When lanthanum lutetium aluminum oxide (LaLuAl2O6) in R32, no. 155 is calculated with PBEsol, the enthalpy of formation is -3.3 eV/atom.
When silver tin chloride (Ag2SnCl6) in P4/mnc, no. 128 is calculated with LDA (remark: doubtful: it includes the strain energy of another functional's geometry), the enthalpy of formation is -0.9 eV/atom.
We ran PBE on titanium platinum silicide (Ti3PtSi4) in Pm, no. 6 and found that its enthalpy of formation is -0.6 eV/atom.
We ran MACE-MPA-0+D3(BJ) (machine-learned potential) on gallium yttrium oxide (GaYO3) in P3m1, no. 156 and found that its enthalpy of formation is -2.8 eV/atom.
When Hf2ZrGeO8 in Pmm2 is calculated with MACE-MPA-0 (machine-learned potential), the enthalpy of formation is -3.1 eV/atom.
When tantalum tungsten carbide (TaWC) in P3m1, no. 156 is calculated with PBEsol, the enthalpy of formation is -0.4 eV/atom.
We ran SevenNet-0 (machine-learned potential) on ordered Ga1.5Al0.5O3 in R3, no. 146 and found that its enthalpy of formation is -2.1 eV/atom.
We ran PET-OMat-S (machine-learned potential) on LiIrAu intermetallic in Imma, no. 74 and found that its enthalpy of formation is -0.1 eV/atom.
When cesium indium hafnium oxide (CsInHf2O6) in P4/mmm, no. 123 is calculated with r2SCAN (remark: doubtful: it includes the strain energy of another functional's geometry), the enthalpy of formation is -2.7 eV/atom.
We ran PBEsol on V3C2F in P-4m2, no. 115 (remark: doubtful: it includes the strain energy of another functional's geometry) and found that its enthalpy of formation is -0.5 eV/atom.
When yttrium tantalum oxide (YTaO4) in P4/nbm, no. 125 is calculated with LDA (remark: doubtful: it includes the strain energy of another functional's geometry), the enthalpy of formation is -3.7 eV/atom. Experimentally, YTaO4 (M' monoclinic, P2/c) has a formation enthalpy of -2067 kJ/mol (powder, 298 K, oxide melt solution calorimetry with literature oxide enthalpies).
When rock-salt VN in Fm-3m is calculated with LDA, the enthalpy of formation is -1.4 eV/atom. Experiment gives it a formation enthalpy of -218 kJ/mol, or -1.13 eV/atom (face centred cubic).
We ran PBE on TiMoRh3Co3 intermetallic in P4mm, no. 99 (remark: doubtful: it includes the strain energy of another functional's geometry) and found that its enthalpy of formation is -0.3 eV/atom.
We ran PBEsol on cobalt nickel carbide (CoNiC4) in R-3m, no. 166 and found that its enthalpy of formation is 1.7 eV/atom.
When GeSb2Se2Te2 in R3m, no. 160 is calculated with rev-vdW-DF2, the enthalpy of formation is -0.2 eV/atom.
When Pt3CoNi8 intermetallic in Pmmm, no. 47 is calculated with PET-OMat-S (machine-learned potential), the enthalpy of formation is -0.1 eV/atom.
When CaZn2As2 in P-3m1 is calculated with TPSS (remark: doubtful: it includes the strain energy of another functional's geometry), the enthalpy of formation is -0.7 eV/atom.
When ordered WS1.5Te0.5 in P-3m1, no. 164 is calculated with rev-vdW-DF2 (remark: doubtful: it includes the strain energy of another functional's geometry), the enthalpy of formation is -0.7 eV/atom.
We ran PET-OMat-S (machine-learned potential) on ordered PdNiGe0.5Si1.5 in Pm, no. 6 and found that its enthalpy of formation is -0.4 eV/atom.
When iron cobalt boride (FeCoB2) in P21/m, no. 11 is calculated with PBE (remark: doubtful: it includes the strain energy of another functional's geometry), the enthalpy of formation is -0.4 eV/atom.
We ran LDA on bismuth vanadium sulfide (BiVS4) in P2/m, no. 10 (remark: doubtful: it includes the strain energy of another functional's geometry) and found that its enthalpy of formation is -0.6 eV/atom.
We ran WC on lithium palladium gallium fluoride (LiPdGaF6) in P-31c, no. 163 (remark: doubtful: it includes the strain energy of another functional's geometry) and found that its enthalpy of formation is -2.1 eV/atom.
We ran PBEsol on tantalum tungsten rhenium phosphide (TaWReP3) in Cm, no. 8 and found that its enthalpy of formation is -0.6 eV/atom.
We ran PBE on ordered ReSSe0.25Te0.75 in Pm, no. 6 (remark: doubtful: it includes the strain energy of another functional's geometry) and found that its enthalpy of formation is -0.2 eV/atom.
We ran r2SCAN on ordered Hf0.5Zr0.5N in C2/m, no. 12 and found that its enthalpy of formation is -2.0 eV/atom.
When In7P5As2 in Imm2 (Imm2 order with 29% unlike pairs) is calculated with SCAN (remark: doubtful: it includes the strain energy of another functional's geometry), the enthalpy of formation is -0.3 eV/atom.
We ran vdW-DF on CrFe3 in R-3m (remark: not the ground state; doubtful: it includes the strain energy of another functional's geometry) and found that its enthalpy of formation is 0.2 eV/atom.
We ran PBEsol on scandium gallium aluminum oxide (ScGa5Al2O12) in R3, no. 146 and found that its enthalpy of formation is -2.4 eV/atom.
We ran PBEsol on TaNS in P21/c and found that its enthalpy of formation is -1.0 eV/atom.
We ran PET-OMat-S (machine-learned potential) on CdZn4Se5 in R3m and found that its enthalpy of formation is -0.7 eV/atom.
When barium lead hafnium oxide (BaPbHf2O6) in P4/mmm, no. 123 is calculated with r2SCAN (remark: doubtful: it includes the strain energy of another functional's geometry), the enthalpy of formation is -3.3 eV/atom.
When HfPtS2Se2 in Imm2, no. 44 is calculated with PBE, the enthalpy of formation is -0.8 eV/atom.